| formula | symmetry | system | theory | remark | result | experiment |
|---|---|---|---|---|---|---|
| C20H14N4 | P-1 | at 1.5 GPa | GLLB-SC | - | calculated direct band gap 2.968 eV | - |
| tetragonal Ag₁₂Sn₂BiPb | I4/mmm, #139 | - | MACE-MPA-0 (machine-learned potential) | - | elastic modulus C44 17.84 GPa; VRH Poisson's ratio 0.394; longitudinal sound speed in the polycrystalline material 2.859 km/s; speed of sound (shear waves, polycrystal) 1.198 km/s; Debye temperature ΘD from the average sound velocity 147.6 K | - |
| InAl3NAs3 | Pmm2 | - | r²SCAN | - | B0 87 GPa | - |
| HfMgTi2Bi2 | I4mm | - | SevenNet-0 (machine-learned potential) | - | formation energy -0.18 eV/atom | - |
| monoclinic Ge₂ZnO₃ | P2₁/m, #11 | - | r2SCAN+rVV10 | doubtful | electron band mass 1.75 m0 | - |
| triclinic C₂H₆N₁₀O₂ | P-1, #2 | - | rVV10 | - | volume per atom 8.8 Å^3/atom | volume = 8.73 Å³/atom (153 K, diffraction) |
| trigonal Al₆NP₄As | P3m1, #156 | - | r²SCAN | - | calculated direct band gap 0.704 eV | - |
| tetragonal TiCo₄Al₅ | P4/mmm, #123 | - | r²SCAN | - | DOS within ~0.2 eV of EF 0.412 states/eV per atom | - |